PtNiBa2Se6 (P-3m1) by PBEsol → D_calc 6.836 g cm⁻³, mean nearest-neighbour distance 2.620 angstrom, unit-cell parameter a 6.717 angstrom, cell length c 6.230 angstrom, mean Se-site bond distance (CN = 2) 2.467 angstrom
CdSeO4 (Pmn21) by MACE-MPA-0 (machine-learned potential) → average volume per atom 14 Å³ per atom
CrTa3Zr2 (R-3m) by PET-OMat-S (machine-learned potential) (remark: without LO-TO splitting) → highest optical phonon frequency at Γ 248 cm^-1
Ir3B2 (Imma) by r2SCAN → density of states within about 0.2 eV of the Fermi energy 0.329 states/eV per atom
NbW3Mo (Fmm2) by LDA → density of states within about 0.2 eV of the Fermi energy 0.457 states/eV per atom
Co2PdB (Cmcm) by GAM → net spin moment 0.7 μB/atom
AuSbAs (P213) by PBEsol → R(589 nm) 63.26 %, refractive index at a wavelength of 589 nm 3.727, extinction coefficient at 589 nm 4.270, refractive index at a wavelength of 193 nm 1.085, extinction coefficient at 193 nm 2.038
SnFe3 (P63/mmc), +1% uniaxial strain along [1-100] by mBEEF → net spin moment 1.9 μB/atom [experiment: SnFe3 (P63/mmc): net moment 1.7 μB/atom (at 2 K, by SQUID magnetometry, on a single crystal)]